Calculated properties

In experiments on CaIn2P2 (P63/mmc), the volume is 24.39 Å³/atom (90 K, diffraction). r²SCAN predicts that CaIn2P2 (#166) has a volume of 25 A^3/atom.
r²SCAN gives IrPt3Sn8 (#221) a volume of 22 A^3/atom.
GGA-PBEsol predicts that Ga3Al2N3As2 (#160) has a volume of 15 A^3/atom.
HISS+SOC gives Ga5P4Sb (#160) (under 3 GPa pressure) a volume of 21 A^3/atom.
SCAN+rVV10 predicts that PtTi2S3Se3 (#156) has a volume of 21 A^3/atom.
HSE predicts that Cd4Se2STe (#6) has a volume of 30 A^3/atom.
r²SCAN predicts that TaNbAu8 (#65) has a volume of 18 A^3/atom.
DFT-LDA gives CdGaSbTe (#160) (+0.75% (0001) biaxial strain) a volume of 30 A^3/atom.
r²SCAN gives In2Al3GaAs4P2 (Cm) a volume of 24 A^3/atom.
GGA-PBEsol gives ScGaAl2N4 (#156) a volume of 12 A^3/atom.
HSE gives Ba4Ge3O10 (#139) a volume of 13 A^3/atom.
PET-OMAD-S (machine-learned potential) gives AlGa2 (#227) a volume of 18 A^3/atom.
DFT-LDA gives AsVO4 (#141) a volume of 12 A^3/atom.
MS2 predicts that ScZrRh2 (Fm-3m) has a volume of 17 A^3/atom.
r²SCAN predicts that Cd3ZnO4 (#215) (-1% (110) biaxial strain) has a volume of 15 A^3/atom.
r²SCAN+SOC predicts that TiNb4 (#166) has a volume of 18 A^3/atom.